DFT results

formula  space group  system  method  remark  result  experimental value
chalcopyrite SnBeAs2  -  neutral As_Sn, 32-atom cell  r2SCAN  -  average outward breathing displacement of the defect's nearest neighbours -0.028 Å; greatest distance moved by any host atom 0.052 Å  -
Al4TeSeS2  Pm  -  PBE  -  volume per atom 27.1 Å³/atom  -
zirconium titanate (ZrTiO4)  Pc  (010)-oriented surface, 5.0 Å film  PBE  -  E_vac − E_VBM 7.67 eV  -
Sn4PbS3Te2  R3m  (11-20) surface, 8.6 Å film  PBE  -  calculated electronic band gap 0.96 eV  -
Ge3Bi3SbAs2Se12  -  sheet  PBE  doubtful: the cell and its end members may not have kept one structure  alloy formation energy referenced to the corresponding GeBiSbSe4 and GeBiAsSe4 sheets -3.631 meV per atom  -
cobalt aluminide (CoAl)  P-6m2  (11-20)-oriented surface, 6.8 Å film  PBEsol  -  magnetic moment 0.34 μB per atom  -
Ge11Si4C  Pm  neutral v_Si (site 1 of 4), 32-atom cell  rev-vdW-DF2  -  density of states N(E) averaged over approximately EF ± 0.4 eV 0.192 states/eV per atom  -
Bi3SbTe6  Pm  sheet, 1 layer  PBE+D3(BJ)  -  average nearest-neighbor distance ⟨dNN⟩ 3.056 Å; thickness d from the bottommost to the topmost atom 7.562 Å; cell parameter a 4.317 Å; lattice constant b 7.493 Å  -
Mn-Fe compound MnFe6  C2/m  -  PBE  -  closest atom–atom distance 2.448 Å  -
In2NAs(11-20) surface  R3m  5.8 Å film  PBEsol  -  surface energy per unit area 0.55 J/m2  -
WSSe  P3m1  neutral v_W (site 1 of 4), 36-atom cell  LDA  doubtful  cell spin magnetic moment 0.270 μB; largest local spin magnetic moment μ_spin 0.058 μB  -
Al2InAs2Sb(010) surface  Imm2  4.2 Å film  r²SCAN+D3(BJ)  -  calculated electronic band gap 1.25 eV  -
lead tin selenide PbSnSe2  R-3m  neutral Pb_Sn, 28-atom cell, from the pure elements  r2SCAN  doubtful: it includes the strain energy of another functional's geometry  defect formation enthalpy ΔHf -0.51 eV  -
lanthanum antimonide La5Sb3  P63/mcm  neutral H_i, 32-atom cell  PBEsol  -  density of states N(E) averaged over approximately EF ± 0.4 eV 0.912 states/eV per atom  -
magnesium cobalt oxide MgCoO2  Pc  neutral v_O (next to 3 Co and 1 Mg), 32-atom cell, from the pure elements  PBEsol  -  defect formation enthalpy ΔHf 4.05 eV  -
NbTaLiNaO6  R3  neutral v_Li, 40-atom cell, from the pure elements  SevenNet-l3i5 (machine-learned potential)  -  defect formation enthalpy ΔHf 4.57 eV  -
hexagonal cadmium telluride(10-10) surface  P63mc  11.9 Å film  PBEsol  -  electron affinity 4.01 eV  CdTe (F-43m): electron affinity = 4.28 eV
Ba2SnPbO6  Fm-3m  -  PBEsol  -  cell parameter a 8.400 Å; ρ_calc 7.805 g/cm3; average nearest-neighbor distance ⟨dNN⟩ 2.246 Å; avg. distance from Ba to its 12 NNs 2.970 Å  -
zinc gallium aluminum oxide ZnGaAlO4  Imma  In_Zn, 1 in 4  mBJ  -  calculated largest gap near EF 4.055 eV; calculated energy gap between occupied and unoccupied states 0.000 eV  -
tin carbide Sn3C5  P-43m  -  PBE  doubtful: it includes the strain energy of another functional's geometry  formation energy from the elements 1.16 eV per atom  -
scheelite-type barium tungstate(001) surface  I41/a  12.9 Å film  HSE06@PBE  -  calculated lowest direct band-gap energy E_dir 6.273 eV  -
theta-alumina(110) surface  -  5.7 Å film  PBE+D3(BJ)  -  electron affinity 3.38 eV  Al2O3 (phase not stated): electron affinity = 1.35 eV
Zn5SeTe4(11-20) surface  R3m  8.5 Å film  HSE06  -  calculated electronic band gap 2.67 eV  -
Nb2AsP  Imm2  Se_As, 11.1% Se  PBEsol  -  density of states N(E) averaged over approximately EF ± 0.4 eV 0.266 states/eV per atom  -